First-principles data

Formula & Space group & Case & Theory & Remark & Result & measured \\
\hline
orthorhombic W$_2$MoO$_9$ & Cmmm, orthorhombic & +1% isotropic strain within the (010) plane & PET-OMat-S (machine-learned potential) & - & strain energy 4.283 meV per atom; mean biaxial stress (tension positive) 4.316 GPa & - \\
orthorhombic In$_3$As$_2$Sb & Imm2, orthorhombic & - & PET-OMAD-S (machine-learned potential) & - & bulk modulus 48 GPa & - \\
ordered InTe$_{0.5}$Se$_{0.5}$ & - & sheet, in-plane uniaxial ε = -2%, ⊥ shortest lattice translation & LDA & - & strain energy 2.350 meV per atom; uniaxial stress (tension positive) -1.005 N/m & - \\
PtNiSi3 & Pnma & - & PBE & - & volume per atom 15 Å³ per atom & - \\
monoclinic aluminum orthotantalate (AlTaO$_4$) & P2/c, monoclinic & - & HSE06@PBE & - & theoretical E$_g$^dir 5.767 eV & - \\
rhombohedral indium monoantimonide (InSb) & R$\bar{3}$m, rhombohedral & external pressure of 2 GPa & r2SCAN & - & volume per atom 26 Å³ per atom & InSb (F-43m) at ambient pressure: volume = 33.85 Å³/atom (diffraction) \\
tetragonal Zn$_4$SnSiO$_8$ & I$\bar{4}$, tetragonal & - & HSE06@PBE & - & theoretical VBM–CBM gap 3.6 eV & - \\
monoclinic NiPt$_3$Si$_4$ & Pm, monoclinic & +2.4% biaxial strain parallel to (001), zero out-of-plane strain & PBE & - & electronic DOS in a window of about ±0.2 eV centered on the Fermi energy 0.287 states/eV per atom; strain energy 18.59 meV per atom; mean biaxial stress (tension positive) 8.033 GPa & - \\
Fe2PtNi9 & Cmmm & - & TPSS & - & magnetic moment 1.0 μB/atom & - \\
Ni2GeSi & Pmm2 & +2% uniaxial strain along [100] & PBE & - & volume per atom 13 Å³ per atom & - \\
hafnium(IV) oxide (HfO$_2$) & - & sheet, under an in-plane biaxial strain of +2.4% & GLLB-SC & - & theoretical VBM–CBM gap 8.0 eV & - \\
ordered Sn$_{0.25}$Ge$_{0.75}$Se & - & sheet, under an in-plane biaxial strain of +0.8% & rSCAN & doubtful: it relaxed to a cell whose proportions differ from the given one's by over 8% & valence band maximum below the vacuum level 5.0 eV & - \\
L1₁-ordered PtCu & - & -1% isotropic strain within the (0001) plane & LDA & - & volume per atom 13 Å³ per atom & - \\
K2Na2OI2 & I4/mmm & at 2 GPa & PBEsol & - & volume per atom 28 Å³ per atom & - \\
As4Sb2STe8 & C2/m & - & LDA & doubtful: it includes the strain energy of another functional's geometry & ΔH$_f$ 0.0 eV atom⁻¹ & - \\
CuSn4P3 & P-6m2 & at 1 GPa & LAK & - & electronic DOS in a window of about ±0.2 eV centered on the Fermi energy 0.415 states/eV per atom & - \\
hexagonal KMnI$_3$ & P6$_3$/mmc, hexagonal & - & PW91+U & doubtful & directionally averaged hole effective mass (harmonic mean) 1.206 m0 & - \\
trigonal GaAlAsSb & P3m1, trigonal & - & PBE+D3 & - & volume per atom 26 Å³ per atom & - \\
monoclinic W$_3$MoS$_2$Te$_6$ & Pm, monoclinic & - & PBE+D3(BJ) & - & shortest Mo–X distance (X in the first shell) 2.415 angstrom; longest center-to-vertex distance in the Mo coordination polyhedron 2.820 angstrom & - \\
monoclinic lanthanum pyrosilicate (La$_2$Si$_2$O$_7$) & P2$_1$/m, monoclinic & +0.5% isotropic strain within the (001) plane & r2SCAN & - & volume per atom 15 Å³ per atom & unstrained La2Si2O7 (P-1): volume = 13.17 Å³/atom (diffraction) \\
tetragonal Co$_2$ZrSi$_2$ & I4/mmm, tetragonal & uniaxially strained by -2.25% along [110] & PBEsol & - & electronic DOS in a window of about ±0.2 eV centered on the Fermi energy 0.477 states/eV per atom; strain energy 7.143 meV per atom; axial stress under uniaxial loading (tensile positive) -8.069 GPa & - \\
ReSeTe & - & sheet & r2SCAN & doubtful & work function 4.2 eV & - \\
orthorhombic Cu$_2$CoPtAl$_4$ & Cmmm, orthorhombic & +1% isotropic strain within the (100) plane & PBEsol & - & electronic DOS in a window of about ±0.2 eV centered on the Fermi energy 0.359 states/eV per atom; degree of spin polarisation around E$_F$ -15.42 %; largest local magnetic moment (spin contribution) 0.469 Bohr magnetons; strain energy 0.952 meV per atom; mean biaxial stress (tension positive) 1.274 GPa & - \\
orthorhombic Fe$_3$CoNi$_8$ & Pmmm, orthorhombic & -2.25% isotropic strain within the (100) plane & PBEsol & - & volume per atom 10 Å³ per atom & - \\
θ-aluminum(III) oxide & - & external pressure of 7.5 GPa & PBEsol & - & longest center-to-vertex distance in the O coordination polyhedron 1.974 angstrom; volume change -3.658 % & - \\
tetragonal PbAl$_2$HfO$_6$ & I$\bar{4}$2m, tetragonal & - & HSE06@PBE & - & theoretical E$_g$^dir 4.644 eV & - \\
delafossite CuAlO2 & R-3m & - & HSE06 & - & theoretical VBM–CBM gap 3.3 eV & - \\
orthorhombic MgMn$_2$Se$_3$ & Cmcm, orthorhombic & +3% biaxial strain parallel to (001), zero out-of-plane strain & PBE & - & theoretical VBM–CBM gap 0.8 eV & - \\
orthorhombic LiInSnO$_4$ & Pmc2$_1$, orthorhombic & - & PBEsol & doubtful & directionally averaged hole effective mass (harmonic mean) 1.911 m0 & - \\
tetragonal PtPb$_2$ & I4/mcm, tetragonal & - & PET-OMat-S (machine-learned potential) & - & bulk modulus 64 GPa & - \\
monoclinic ordered Sn$_{0.3}$Ge$_{0.4}$Si$_{0.3}$ & Cm, monoclinic & +1% isotropic strain within the (11$\bar{2}$0) plane & PET-MAD-S 1.6 (machine-learned potential) & - & volume per atom 26 Å³ per atom & - \\
cubic perovskite potassium cadmium trifluoride & - & external pressure of 6 GPa & LDA & - & volume per atom 15 Å³ per atom & KCdF3 (Pnma) at ambient pressure: volume = 16.13 Å³/atom (diffraction) \\